DFT results

BaNi2P2 (I4/mmm) by r2SCAN => lowest optical phonon frequency at Γ (imaginary shown as negative) 96.76 cm-1
CrCo2Ni2 (C2/m) by PBEsol (remark: doubtful) => calculated E_gap 0.00 eV
L21 TaCo2Al, (001)-plane biaxial strain: -2.25% by r2SCAN (remark: without LO-TO splitting) => highest optical phonon frequency at Γ 348 cm-1
L12 ZrAl3 (Pm-3m) by r2SCAN+rVV10 => V/N 16.9 Å3/atom; vs experiment: ZrAl3 (I4/mmm): volume = 17.28 Å³/atom (diffraction)
cubic F6 Fe1 La1 (Fm-3m), (110)-plane biaxial strain: -0.8% by CAM-B3LYP => lowest optical phonon frequency at Γ (imaginary shown as negative) -32.57 cm-1
triclinic Cu4 S1 Se7 Sn2 Zn2 (P1) by HSEsol => calculated Eg (direct) 0.664 eV
tetragonal Ru1 Sc2 Zn2 (I4/mmm) by PBEsol+DMFT => maximum PM-phase persistent d-shell moment 0.053 Bohr magnetons, largest equal-time local magnetic moment of any d shell 1.436 Bohr magnetons, quasiparticle mass enhancement 1/Z 1.032
tetragonal Mg1 Te1 (P42/mnm) by PBEsol => lowest optical phonon frequency at Γ (imaginary shown as negative) 12.30 cm-1, direction-averaged lattice contribution to the thermal conductivity at 300 K 3.193 W m⁻¹ K⁻¹, basal-plane (⊥ c) lattice thermal conductivity at T = 300 K 2.933 W m⁻¹ K⁻¹, lattice contribution to the c-axis thermal conductivity at 300 K 3.713 W m⁻¹ K⁻¹, average κL at 300 K (isotopically pure) 3.248 W m⁻¹ K⁻¹
tetragonal Br5 Cs2 Mo1 O1 (I4mm), (001)-plane biaxial strain: +1.5% by CHGNet 0.3.0 (machine-learned potential) (remark: without LO-TO splitting) => highest optical phonon frequency at Γ 804 cm-1
rock-salt GaN (Fm-3m), +3% biaxial strain in the (110) plane by HSE06 => calculated E_gap 1.33 eV; vs experiment: unstrained GaN (P63mc): band gap = 3.39 eV (300 K)
monoclinic Cu2 Mg1 S1 Se3 Si1 (Cm) by LDA => directional harmonic mean hole mass ⟨1/mh*⟩⁻¹ 0.379 mₑ
cubic Mg1 Sc1 Sn1 Zn1 (F-43m) by HISS (remark: without LO-TO splitting) => highest optical phonon frequency at Γ 204 cm-1
Ga5P3Sb2 (R3m) by HSE06 (remark: doubtful: it includes the strain energy of another functional's geometry) => formation energy -0.32 eV/atom
tetragonal Ga1 Ge1 Nb2 Sb2 (P-4m2) by LDA => formation energy -0.42 eV/atom
orthorhombic Lu2 S3 (Fddd), in the unit cell of Y2S3 by r2SCAN => lowest optical phonon frequency at Γ (imaginary shown as negative) 42.83 cm-1
TaGe2 (Fddd) by AM05 => density of states N(E) averaged over approximately EF ± 0.2 eV 0.335 states/eV per atom